{"formula": "Zr2CoIr3In2", "sg": "C222", "case": "biaxial ε∥ = +2%, (010) plane", "xc": "mBEEF", "calculated band gap [eV]": 0.0}
{"formula": "ordered Rb0.6K0.4I", "sg": "Immm", "xc": "HSE06 hybrid DFT", "calculated band gap [eV]": 4.2}
{"formula": "AgCuAl2", "sg": "Cmme", "xc": "r2SCAN meta-GGA", "calculated band gap [eV]": 0.0}
{"formula": "AgCd2GaSe4", "sg": "I-42m", "xc": "vdW-DF3-opt1", "calculated band gap [eV]": 0.2, "expt.": "AgCd2GaSe4 (Pmn21): band gap 1.7 eV (293 K, optical absorption edge)"}
{"formula": "Ga2Al2N3Sb", "sg": "Cmm2", "xc": "optB86b-vdW", "calculated band gap [eV]": 0.0}
{"formula": "MoWO6", "sg": "Cmm2", "xc": "HSE06 hybrid DFT", "calculated band gap [eV]": 2.5}
{"formula": "ZrMnCoGe", "sg": "F-43m", "case": "biaxial ε∥ = -3%, (001) plane", "xc": "r²SCAN+rVV10", "remark": "doubtful: the gap is so narrow that the bands may be crossed or inverted", "calculated band gap [eV]": 0.1}
{"formula": "GaAl2N2P", "sg": "P3m1", "case": "-0.75% uniaxial strain along [11-20]", "xc": "HSE06 hybrid DFT", "calculated band gap [eV]": 0.0}
{"formula": "Au3Cu5", "sg": "Cmmm", "case": "(001)-plane biaxial strain: +2.4%, cell clamped out of plane", "xc": "r2SCAN meta-GGA", "calculated band gap [eV]": 0.0}
{"formula": "RbK2InCl4", "sg": "P2/m", "case": "+1.5% biaxial strain in the (001) plane, other dimensions held", "xc": "HSE06 hybrid DFT", "calculated band gap [eV]": 4.3}
{"formula": "InGa3Al2Sb6", "sg": "P3m1", "xc": "HSE06 hybrid DFT", "calculated band gap [eV]": 0.5}
{"formula": "W2NiB2", "sg": "Immm", "xc": "r²SCAN+rVV10", "calculated band gap [eV]": 0.0}
{"formula": "tantalum(V) oxide (Ta2O5)", "sg": "Pmmn", "case": "(001)-plane biaxial strain: +4.5%, cell clamped out of plane", "xc": "HSE06 hybrid DFT", "calculated band gap [eV]": 3.4, "expt.": "unstrained Ta2O5 (phase not stated): band gap 4.0 eV (approximate)"}
{"formula": "Ba4AgZn", "sg": "P4/mmm", "xc": "r2SCAN meta-GGA", "calculated band gap [eV]": 0.0}
{"formula": "Ba2FeWO6 double perovskite", "sg": "Fm-3m", "xc": "HSE12", "calculated band gap [eV]": 0.0}
{"formula": "Rh3Ga", "sg": "P63/mmc", "xc": "r²SCAN+SOC", "calculated band gap [eV]": 0.0}